Calculated properties

1. B8P6SbAs (Amm2): evGW0@PBEsol calculated band gap 1.7 eV
2. Mn2Ta2O7 (C2/m): HSE (remark: not the ground state) calculated band gap 4.0 eV
3. (10-10)-oriented Hf6AgSb2 surface (P-62m), 20.0 Å thin film: HSE calculated band gap 0.0 eV
4. (110)-oriented La2OSe2 surface (Cmc2_1), 8.0 Å thin film: r²SCAN calculated band gap 2.4 eV
5. TaW (P-1), (100) surface, 10.5 Å film: HSE calculated band gap 0.0 eV
6. (100)-oriented Ba4Bi2O surface (I4mm), 7.8 Å thin film: GGA-PBEsol calculated band gap 0.0 eV
7. (010)-oriented CaNi2In2 surface (C2/m), 8.0 Å thin film: HSE calculated band gap 0.0 eV
8. chromium diphosphide (CrP2), (100)-oriented film, ca. 7 Å thick, outermost chromium exchanged for molybdenum: HSE calculated band gap 0.0 eV
9. Hf4ZnInC2 (P-6m2): HSE calculated band gap 0.0 eV
10. RhCuSe4 (P2/m), (100) surface, 19.2 Å film: GGA-PBEsol calculated band gap 0.0 eV
11. (101)-oriented CuSn4 surface (P4/nbm), 4.3 Å thin film: N12 calculated band gap 0.0 eV
12. Zr8ZnCd3O2 (P1): r²SCAN calculated band gap 0.0 eV
13. (110)-oriented PtAu3 surface (P4/mmm), 8.1 Å thin film: HSE calculated band gap 0.0 eV
14. (100)-oriented ScHf2Zn9 surface (C2/m), 4.2 Å thin film: DFT-LDA calculated band gap 0.0 eV
15. Cd2HgSSe2 (P3m1), (11-20) surface, 6.4 Å film: HISS calculated band gap 2.4 eV
16. MgB4 (Pnma), (001) surface, 11.1 Å film: HSE calculated band gap 0.0 eV
17. (11-20)-oriented Co3Ni2Ag surface (P-6m2), 3.8 Å thin film: HSE calculated band gap 0.0 eV
18. Ag2S (P212121), (001) surface, 10.6 Å film: HISS calculated band gap 1.2 eV [observed: bulk Ag2S (P21/c): band gap 1.1 eV (approximate value)]
19. Sc2RhPd (Immm): r2SCAN+D3(BJ) calculated band gap 0.0 eV
20. alpha-tin selenide, atomically thin sheet, layer number N = 1: MS2 calculated band gap 1.2 eV [observed: SnSe (alpha phase monolayer, staggered black-phosphorus type, Pnma): band gap 2.12 eV (monolayer, film, 4.2 K, scanning tunneling spectroscopy)]
21. Bi4Al3GaO12 (P2): mBEEF calculated band gap 2.7 eV
22. (10-10)-oriented Mg3Y3Cu2Ga surface (P-62m), 6.4 Å thin film: r2SCAN+D3(BJ)-ATM calculated band gap 0.0 eV
23. TaPd2, (001) film, about 12 Å thick: DFT-LDA calculated band gap 0.0 eV
24. Ga3B2P3Sb2 (R3m): HSE calculated band gap 0.0 eV